DFT results

crystal; symmetry; case; method; remark; result; experimental value
BiF6Rh; R-3, No. 148; -; N12; -; "orientationally averaged electronic relative permittivity ε_r,∞ 3.470; long-wavelength refractive index n_∞ averaged over polarisation directions 1.863"; -
ZnSe; R3m; -; r²SCAN+D3(BJ)-ATM; -; "orientationally averaged electronic relative permittivity ε_r,∞ 6.331; long-wavelength refractive index n_∞ averaged over polarisation directions 2.516"; ZnSe (F-43m): electronic permittivity 5.7, refractive index 2.4 (infrared)
ordered Si1.5Ge1.5N4; Cc, No. 9; -; PBEsol; -; "orientationally averaged electronic relative permittivity ε_r,∞ 4.738; long-wavelength refractive index n_∞ averaged over polarisation directions 2.177"; -
hafnon (hafnium(IV) silicate); -; -; PBEsol; -; "orientationally averaged electronic relative permittivity ε_r,∞ 3.998; long-wavelength refractive index n_∞ averaged over polarisation directions 2.000; double refraction (n_e − n_o) 0.058"; HfSiO4 (phase not stated): electronic permittivity 3.8
AlGaOS3Zn; P1, No. 1; -; PBEsol; -; "orientationally averaged electronic relative permittivity ε_r,∞ 5.321; long-wavelength refractive index n_∞ averaged over polarisation directions 2.307"; -
S3SeSr5Te; Cm, No. 8; -; PBEsol; -; "orientationally averaged electronic relative permittivity ε_r,∞ 5.270; long-wavelength refractive index n_∞ averaged over polarisation directions 2.296"; -
NaS2Y; P2/m, No. 10; -; r2SCAN; -; "orientationally averaged electronic relative permittivity ε_r,∞ 4.519; long-wavelength refractive index n_∞ averaged over polarisation directions 2.126"; -
magnesium gallium selenide; P-42m, No. 111; -; PBEsol; doubtful; "orientationally averaged electronic relative permittivity ε_r,∞ 6.983; long-wavelength refractive index n_∞ averaged over polarisation directions 2.643"; -
Ba2La4O9Sr; R3, No. 146; -; r2SCAN; -; "orientationally averaged electronic relative permittivity ε_r,∞ 3.930; long-wavelength refractive index n_∞ averaged over polarisation directions 1.982; double refraction (n_e − n_o) -0.018"; -
CoNbSi; F-43m, No. 216; -; EV93; doubtful; "orientationally averaged electronic relative permittivity ε_r,∞ 22.22; long-wavelength refractive index n_∞ averaged over polarisation directions 4.714"; -
AgCsTe2Zn; I-4m2, No. 119; -; PBEsol; doubtful; "orientationally averaged electronic relative permittivity ε_r,∞ 7.849; long-wavelength refractive index n_∞ averaged over polarisation directions 2.802"; -
spinel zinc indate; -; -; r²SCAN+D4; -; "orientationally averaged electronic relative permittivity ε_r,∞ 4.202; long-wavelength refractive index n_∞ averaged over polarisation directions 2.050; double refraction (n_e − n_o) 0.000"; -
Au6TaNbS8; P-4m2; -; r2SCAN; doubtful; "orientationally averaged electronic relative permittivity ε_r,∞ 6.707; long-wavelength refractive index n_∞ averaged over polarisation directions 2.590"; -
Ca3GeO8Sr3; C2/m, No. 12; -; r²SCAN+D3(BJ)-ATM; -; "orientationally averaged electronic relative permittivity ε_r,∞ 3.404; long-wavelength refractive index n_∞ averaged over polarisation directions 1.845"; -
Zn4Se3Te; I-42m; -; PBEsol; doubtful; "orientationally averaged electronic relative permittivity ε_r,∞ 7.932; long-wavelength refractive index n_∞ averaged over polarisation directions 2.816"; -
lithium zinc chloride; P-42m, No. 111; -; r²SCAN+D3(BJ); -; "orientationally averaged electronic relative permittivity ε_r,∞ 2.639; long-wavelength refractive index n_∞ averaged over polarisation directions 1.624; double refraction (n_e − n_o) 0.008"; -
CdCl2Tl2; I4/mmm, No. 139; -; r2SCAN; -; "orientationally averaged electronic relative permittivity ε_r,∞ 4.796; long-wavelength refractive index n_∞ averaged over polarisation directions 2.190"; -
Al4As4CdO4Zn3; P1, No. 1; -; PBEsol; doubtful; "orientationally averaged electronic relative permittivity ε_r,∞ 9.428; long-wavelength refractive index n_∞ averaged over polarisation directions 3.071"; -
CsHO; Cmc2_1, No. 36; +3% biaxial strain in the (001) plane; AK13; -; "orientationally averaged electronic relative permittivity ε_r,∞ 2.457; long-wavelength refractive index n_∞ averaged over polarisation directions 1.567"; -
lithium metatantalate; P-1, No. 2; -; r²SCAN+D3(BJ); -; "orientationally averaged electronic relative permittivity ε_r,∞ 3.647; long-wavelength refractive index n_∞ averaged over polarisation directions 1.910"; "LiTaO3 (R3c): electronic permittivity 4.75 (single crystal, at 500 nm, along c, square of index near 500 nm, not long-wavelength limit); LiTaO3 (trigonal, R3c): refractive index 2.176 (at 633 nm)"
Cd2Te3Zn; P3m1, No. 156; -; PBEsol; doubtful; "orientationally averaged electronic relative permittivity ε_r,∞ 9.176; long-wavelength refractive index n_∞ averaged over polarisation directions 3.029"; -
epsilon-bismuth sesquioxide; -; -; r²SCAN+D3(BJ); -; "orientationally averaged electronic relative permittivity ε_r,∞ 5.129; long-wavelength refractive index n_∞ averaged over polarisation directions 2.265"; Bi2O3 (monoclinic, P21/c): refractive index 2.45 (at 589 nm, only one index listed)
Al2GaO7P; Cm, No. 8; -; r²SCAN+D4; -; "orientationally averaged electronic relative permittivity ε_r,∞ 2.910; long-wavelength refractive index n_∞ averaged over polarisation directions 1.706"; -
Au2O6ScY; P2/m, No. 10; -; PBEsol; doubtful; "orientationally averaged electronic relative permittivity ε_r,∞ 7.935; long-wavelength refractive index n_∞ averaged over polarisation directions 2.817"; -
GeZr2O6; Cm; -; PBEsol; -; "orientationally averaged electronic relative permittivity ε_r,∞ 4.722; long-wavelength refractive index n_∞ averaged over polarisation directions 2.173"; -
beryllium telluride; P4_2/mnm, No. 136; -; r2SCAN; -; "orientationally averaged electronic relative permittivity ε_r,∞ 6.526; long-wavelength refractive index n_∞ averaged over polarisation directions 2.554; double refraction (n_e − n_o) -0.050"; BeTe (F-43m): electronic permittivity 6.9, refractive index 2.65 (at 589 nm)
AlAs4Ga4N; P1, No. 1; -; PBEsol; doubtful; "orientationally averaged electronic relative permittivity ε_r,∞ 12.69; long-wavelength refractive index n_∞ averaged over polarisation directions 3.562"; -
RbSTeY; R3m, No. 160; -; EV93; -; "orientationally averaged electronic relative permittivity ε_r,∞ 5.403; long-wavelength refractive index n_∞ averaged over polarisation directions 2.324; double refraction (n_e − n_o) -0.366"; -
KSe4TeTl; Cm, No. 8; +2.4% biaxial strain in the (001) plane, other dimensions held; r2SCAN; doubtful; "orientationally averaged electronic relative permittivity ε_r,∞ 8.994; long-wavelength refractive index n_∞ averaged over polarisation directions 2.999"; -
HgK2O4Pb; P2/m, No. 10; -; EV93; doubtful; "orientationally averaged electronic relative permittivity ε_r,∞ 4.571; long-wavelength refractive index n_∞ averaged over polarisation directions 2.138"; -
Li2O2Sr; P-3m1, No. 164; -; PBEsol; -; "orientationally averaged electronic relative permittivity ε_r,∞ 3.458; long-wavelength refractive index n_∞ averaged over polarisation directions 1.859; double refraction (n_e − n_o) -0.037"; -
K2NaTiOF5; I4mm; -; r²SCAN+D3(BJ); -; "orientationally averaged electronic relative permittivity ε_r,∞ 2.245; long-wavelength refractive index n_∞ averaged over polarisation directions 1.498; double refraction (n_e − n_o) 0.051"; -